We ran PBE on W₂ZnCaO₈ (P2) and found that its average volume per atom is 12.5 Å³ per atom.
When K3Na3Bi2 (P-6m2) is calculated with r2SCAN, the average volume per atom is 38.2 Å³ per atom.
We ran PBE on CoMnP (P6̄2m) and found that its average volume per atom is 11.3 Å³ per atom. Measurements on CoMnP (Pnma) find a volume of 11.68 Å³/atom (diffraction).
When InTe-II (at 1 gigapascals) is calculated with PBEsol+D3, the average volume per atom is 27.9 Å³ per atom. Measurements on InTe (Fm-3m) at ambient pressure find a volume of 29.22 Å³/atom (diffraction).
We ran PBEsol on CaMgTe2Se8 (I-4) (at 4 GPa) and found that its average volume per atom is 24.0 Å³ per atom.
We ran revPBE+D3(BJ) on ZnAgLa (P6̄m2) (+1% [112̄0] uniaxial strain) and found that its average volume per atom is 22.2 Å³ per atom.
We ran PBEsol on ordered Hf₀.₇₅Ti₀.₂₅B (Cmmm) (at 12 gigapascals) and found that its average volume per atom is 12.5 Å³ per atom.
We ran PBE on hexagonal Li₃P (P6₃/mmc) and found that its average volume per atom is 15.1 Å³ per atom. Measurements on it find a volume of 14.63 Å³/atom (167 K, diffraction).
We ran PBEsol on ordered NiGe₀.₂₅Si₀.₇₅ (Amm2) ((001) plane strained biaxially by +0.75%) and found that its average volume per atom is 11.8 Å³ per atom.
We ran MACE-MPA-0 (machine-learned potential) on ordered Hg₀.₅Zn₀.₅O (Cmmm) (+2.4% [100] uniaxial strain) and found that its average volume per atom is 16.1 Å³ per atom.
We ran EAM (force field) on Fe2PtPd (P4/mmm) and found that its average volume per atom is 13.0 Å³ per atom.
We ran PBEsol on gamma-Nb4N3 (I4/mmm) (+1% biaxial strain in the (001) plane) and found that its average volume per atom is 11.8 Å³ per atom.
We ran PET-OMat-S (machine-learned potential) on orthorhombic ZnSb (Pbca) (at 8 GPa) and found that its average volume per atom is 22.3 Å³ per atom. Measurements on ZnSb (Pbca) at ambient pressure find a volume of 24.41 Å³/atom (diffraction).
When HgAs₂O₆ (P3̄1m) ((0001) plane strained biaxially by +0.75%) is calculated with PBE, the average volume per atom is 12.3 Å³ per atom. In experiments on unstrained HgAs2O6 (P-31m), the volume is 11.28 Å³/atom (293 K, diffraction).
When TiPdRuSi₆ (P3m1) is calculated with MACE-MPA-0 (machine-learned potential), the average volume per atom is 15.8 Å³ per atom.
When brookite TiO2 (Pbca) (+0.5% biaxial strain in the (001) plane) is calculated with GFN1-xTB (tight binding), the average volume per atom is 9.7 Å³ per atom. Measurements on unstrained TiO2 (Pbca) find a volume of 10.72 Å³/atom (diffraction).
When NaCl-type SnSb ((001) plane strained biaxially by +3%) is calculated with LDA, the average volume per atom is 29.1 Å³ per atom. When unstrained SnSb (Fm-3m) is measured, the volume is 28.79 Å³/atom (diffraction).
We ran PET-OMat-S (machine-learned potential) on ordered PbS₀.₂Te₀.₈ (I4/mmm) (at 1.5 gigapascals) and found that its average volume per atom is 32.7 Å³ per atom.
When GeSi2 (P-3m1) (+1% biaxial strain in the (0001) plane) is calculated with LDA, the average volume per atom is 20.6 Å³ per atom.
When ordered Fe₂Si₀.₂₅Ge₀.₇₅ (P6̄m2) (at 2.5 gigapascals) is calculated with PBEsol, the average volume per atom is 11.3 Å³ per atom.
We ran PBE+U on Mn₃NiCu₂O₈ (R3̄m) and found that its average volume per atom is 10.7 Å³ per atom.
We ran PBEsol on Ag5As (R32) and found that its average volume per atom is 17.0 Å³ per atom.
When Zn₂SnMgO₄ (Cm) is calculated with MACE-MPA-0 (machine-learned potential), the average volume per atom is 13.7 Å³ per atom.
We ran SevenNet-0 (machine-learned potential) on K5NBr2 (P4/mmm) and found that its average volume per atom is 41.8 Å³ per atom.
We ran PBE+U on CoLiNaF₄ (P4₁22) and found that its average volume per atom is 12.6 Å³ per atom.
When Ni₃Co₄Mn (P4̄m2) ((100) plane strained biaxially by +0.8%) is calculated with PET-OMat-S (machine-learned potential), the average volume per atom is 11.1 Å³ per atom.
We ran PBE+D3(BJ) on ordered InSe₀.₇₅S₀.₂₅ (P3m1) and found that its average volume per atom is 28.5 Å³ per atom.
We ran PET-OMat-S (machine-learned potential) on In₂Ni₄MnLu (R3̄m) ((0001) plane strained biaxially by -0.8%) and found that its average volume per atom is 15.1 Å³ per atom.
When AuIrGe₂ (Pmn2₁) is calculated with PBE, the average volume per atom is 17.3 Å³ per atom.
We ran SevenNet-0 (machine-learned potential) on ZrCaO₃ (Cm) and found that its average volume per atom is 13.5 Å³ per atom. When ZrCaO3 (Pm-3m) is measured, the volume is 12.99 Å³/atom (diffraction).
We ran PET-OMAD-S (machine-learned potential) on cubic ZrO₂ (Fm3̄m) (at 4 gigapascals) and found that its average volume per atom is 10.6 Å³ per atom. Experimentally, ZrO2 (Fm-3m) at ambient pressure has a volume of 10.99 Å³/atom (diffraction).
When Hf2ZrTiO8 (Pmm2) (at 4.5 GPa) is calculated with r2SCAN, the average volume per atom is 10.6 Å³ per atom.